Simulation summary

Mg2HfTiN4 (P2/m), Zr substituting for Hf, 1 in 4 by DFT-r2SCAN => lattice parameter along the a axis 5.355 angstrom, cell length b 3.104 angstrom, cell length c 5.365 angstrom, avg. dopant–NN distance (6 neighbors) 2.184 angstrom, ΔV_atom/V_atom 0.391 %
W2V2S5Se3 (P3m1), Ta substituting for W (site 2 of 2), 1 in 6 by rVV10 => lattice parameter along the a axis 3.285 angstrom, cell length c 24.95 angstrom, avg. dopant–NN distance (6 neighbors) 2.535 angstrom, ΔV_atom/V_atom 0.515 %
V3WMn4 (Pmmm, #47), Mn-site Re (next to 6 Mn, 6 V and 2 W), 1 in every 16 substituted by DFT-r2SCAN => lattice parameter along the a axis 2.905 angstrom, cell length b 4.105 angstrom, cell length c 8.203 angstrom, avg. dopant–NN distance (14 neighbors) 2.712 angstrom, ΔV_atom/V_atom 1.317 %
KLi2LuSb2 (P-3m1, #164), Lu-site Ti, 1 in every 4 substituted by DFT-r2SCAN => lattice parameter along the a axis 4.653 angstrom, cell length c 8.420 angstrom, avg. dopant–NN distance (12 neighbors) 3.084 angstrom, ΔV_atom/V_atom -1.597 %
La4O (R-3m), Ba substituting for La (12-fold site), 1 in 28 by DFT-PBEsol => lattice parameter along the a axis 7.216 angstrom, cell length c 8.860 angstrom, avg. dopant–NN distance (12 neighbors) 3.648 angstrom, ΔV_atom/V_atom 0.575 %
Ge3C (R-3m, #166) by DFT-r2SCAN => lattice parameter along the a axis 3.641 angstrom, cell length c 36.13 angstrom, D_calc 5.522 g/cm3, mean NN distance 2.124 angstrom, minimum atomic pair distance r_min 1.990 angstrom
Nb2F5 (Im-3m, #229) by DFT-r2SCAN => lattice parameter along the a axis 8.202 angstrom [experiment: a = 8.19 Å (diffraction)]
VPt12Zn3 (P4/mmm, #123), Pt-site Ni (site 2 of 5), 8.33% Ni substitution by DFT-r2SCAN => lattice parameter along the a axis 3.894 angstrom, cell length c 15.26 angstrom, avg. dopant–NN distance (12 neighbors) 2.679 angstrom, ΔV_atom/V_atom -2.018 %
PtSeTe (P21/m, #11) by DFT-PBEsol => lattice parameter along the a axis 5.014 angstrom, cell length b 3.915 angstrom, cell length c 6.755 angstrom, D_calc 10.06 g/cm3, mean NN distance 2.578 angstrom, lattice angle β of the conventional cell 90.69 °
TiAgZn6 (P4/mmm, #123) by DFT-r2SCAN => lattice parameter along the a axis 4.075 angstrom, cell length c 7.084 angstrom
AlB2-type hafnium diboride (P6/mmm, #191), Hf-site Nb, 1 in every 8 substituted by DFT-r2SCAN => lattice parameter along the a axis 3.131 angstrom, cell length c 3.459 angstrom, avg. dopant–NN distance (12 neighbors) 2.495 angstrom, ΔV_atom/V_atom -0.925 %
zinc telluride (ZnTe) (P6422, #181), Te-site Se, 1 in every 12 substituted by DFT-r2SCAN => lattice parameter along the a axis 4.276 angstrom, cell length c 9.662 angstrom, avg. dopant–NN distance (4 neighbors) 2.549 angstrom, ΔV_atom/V_atom -1.755 %